DFT results

## GaN (space group P63/mmc)
PET-OMat-S (machine-learned potential) results
V/N: 11.6 A^3/atom
experiment: GaN (P63mc): volume = 11.52 Å³/atom (diffraction)

## MoCrHf2N4 (space group P4mm)
PBE results
remark: not the ground state
crystallographic density D_x: 10.82 g/cm^3
⟨d_NN⟩: 2.136 Å
cell parameter a: 3.118 Å
cell length c: 8.852 Å
average distance from the Cr site to its 6 nearest neighbors: 2.171 Å